* monoclinic Cu2GeS3 [Cm], Cm-type ordering: LDA volume 18 Å³/atom
* tetragonal AgLuP2 [P4/nmm]: HSE06 calculated band gap 0.0 eV
* orthorhombic GaMn5 [Cmmm]: PBEsol+SOC net moment 0.6 μB/atom
* tetragonal PtCoTi4 [P4/mmm]: r2SCAN bulk modulus 155 GPa
* Y2C3N6 [C2/m]: PBEsol mean electron mass 0.78 m_e
* NbCo2Pb [Fm-3m]: r2SCAN density of states within about 0.2 eV of the Fermi level 0.427 states/eV per atom, mean Fermi velocity 2.899 10⁵ m/s, spin polarisation near the Fermi level 93.92 %, largest spin moment on one atom 1.446 μB
* C4H20Cl6Ir2O6 [P-1], +1.6% biaxial strain in the (001) plane: rev-vdW-DF2 calculated band gap 2.1 eV
* V4Co5Bi5 [I-4]: PBEsol energy of formation 0.0 eV/atom
* double perovskite NbAlSr2O6, (001)-plane biaxial strain: -3%: HSE06 calculated band gap 4.5 eV
* hexagonal CrNa6S4 [P63mc], nonmagnetic calculation: PBEsol density of states within about 0.4 eV of the Fermi level 0.834 states/eV per atom, energy relative to the ferromagnetic start 1539 meV per Cr atom
* tetragonal AgRh8 [I4/mmm], fixed Pt8Ag cell: optPBE-vdW density of states within about 0.2 eV of the Fermi level 1.753 states/eV per atom
* monoclinic InTlSc2Se4 [P2/m]: r2SCAN lattice constant a 6.829 Å, lattice constant b 3.942 Å, lattice constant c 8.011 Å, density 5.822 g/cm³, mean distance to the nearest neighbour 2.859 Å, β of the conventional cell 106.5 °
* monoclinic Cu5Sn2S7 [C2], (100)-plane biaxial strain: -1.2%: PBEsol volume 19 Å³/atom; vs measured: unstrained Cu5Sn2S7 (C2): volume = 19.59 Å³/atom (293 K, diffraction)
* tetragonal IrCr5 [P4/mmm], pressurized to 4 GPa: MACE-MPA-0 (machine-learned potential) volume 12 Å³/atom
* ScTa2Ga4 [I4/mmm]: AM05 density of states within about 0.2 eV of the Fermi level 0.393 states/eV per atom
* WNbV2C3 [R3m]: MACE-MPA-0 (machine-learned potential) volume 11 Å³/atom
* tetragonal In2HgPt3 [P4/mmm], (001)-plane biaxial strain: +1.5%: r2SCAN lattice constant a 3.108 Å, lattice constant c 11.08 Å, density 15.76 g/cm³, mean distance to the nearest neighbour 2.836 Å, shortest distance from Pt to its first shell of neighbours 2.800 Å, longest distance from Pt to its first shell of neighbours 3.108 Å
* orthorhombic CdCa [Pnma]: r2SCAN energy of formation -0.3 eV/atom
* monoclinic BaSeP2O8 [C2/m]: PBEsol calculated smallest direct gap 3.270 eV
* tetragonal Pd3Mn2 [I4/mmm], 120-degree spiral spin configuration: PBEsol net moment 0.0 μB/atom
* tetragonal InFe2Hf2 [P4/mbm]: LDA net moment 0.5 μB/atom
* monoclinic MoZrSe4 [Cm]: r2SCAN+SOC density of states within about 0.2 eV of the Fermi level 0.501 states/eV per atom
* hexagonal SnZnTi [P63/mmc], fixed TiZnAl cell: HSE06 calculated band gap 0.0 eV
* orthorhombic CsPbBr3 [Pnma]: r2SCAN+rVV10 mean electron mass 0.70 m_e
* YSc5SiSe3S2 [Cm]: optB88-vdW calculated band gap 0.0 eV
* BSe [Fm-3m]: r2SCAN+rVV10 longitudinal speed of sound in a polycrystal 6.404 km/s, transverse speed of sound in a polycrystal 3.855 km/s, elastic Debye temperature 540.6 K
* tetragonal Al8Cu [I4/mmm], (001)-plane biaxial strain: +1%: r2SCAN lattice constant a 8.464 Å, lattice constant c 3.917 Å, density 3.307 g/cm³, mean distance to the nearest neighbour 2.763 Å, shortest distance from Cu to its first shell of neighbours 2.759 Å, longest distance from Cu to its first shell of neighbours 2.789 Å
* trigonal InGeP [P3m1], (0001)-plane biaxial strain: -1.5%: PBEsol energy relative to the unstrained cell 5.137 meV/atom, mean in-plane stress, positive in tension -2.200 GPa
* rhombohedral Sc2CI2 [R-3m], C2/m starting geometry: rev-vdW-DF2 volume 23 Å³/atom
* triclinic AlS2 [P-1]: PET-OMat-S+D3(BJ) (machine-learned potential) (remark: doubtful: it relaxed to a cell whose proportions differ from the given one's by over 8%) shear modulus (Hill average) 16.74 GPa, Young's modulus (Hill average) 41.01 GPa, Poisson's ratio (Hill average) 0.225
* monoclinic SnAg2SbSe4 [P2/m], (001)-plane biaxial strain: -2.4%: PBEsol volume 22 Å³/atom
* cubic HfCa6S8 [Fm-3m], uniaxial [111] strain of +3%: HSE06 lattice constant a 11.37 Å, density 3.053 g/cm³, mean distance to the nearest neighbour 2.714 Å, shortest distance from S to its first shell of neighbours 2.574 Å, longest distance from S to its first shell of neighbours 2.872 Å, mean transverse strain -0.716 %